Computed values

compound, symmetry, system, experiment, functional, V/N [Å³/atom]
K2LiInCl6, P4/mmm, -, -, PET-OMat-S (machine-learned potential), 28.3
hexagonal YGaO3, "P63cm, hexagonal", -, -, SevenNet-l3i5 (machine-learned potential), 12.7
epsilon-TiH2, "I4/mmm, tetragonal", -, volume 7.25 Å³/atom (diffraction), LDA, 6.8
ZrNiSi2, Pmm2, -, -, PET-OMat-S (machine-learned potential), 15.2
Mg2GaAl3O8 (magnesium gallium aluminum oxide), "Cm, monoclinic", uniaxially strained by -0.75% along [010], -, MACE-MPA-0 (machine-learned potential), 10.3
BaTaNb2O6 (barium tantalum niobium oxide), "Cm, monoclinic", -, -, PBEsol, 13.8
löllingite (FeAs2), -, -, volume 15.23 Å³/atom (diffraction), PBE, 15.3
B2 CoAl, Pm-3m, +1% uniaxial strain along [111], -, MACE-MPA-0 (machine-learned potential), 11.6
AuPbO2 (gold lead oxide), "P63/mmc, hexagonal", uniaxially strained by -1.6% along [0001], -, PBE, 19.0
BaZrPCl, "R3m, rhombohedral", -, -, PET-OMat-S (machine-learned potential), 25.8
InCuSe (indium copper selenide), "Cmme, orthorhombic", -, InCuSe (F-43m): volume 16.16 Å³/atom (diffraction), PBE, 32.5
Ga6AlSb7 (gallium aluminum antimonide), "R3m, rhombohedral", uniaxially strained by +0.8% along [0001], -, PET-OMat-S (machine-learned potential), 30.2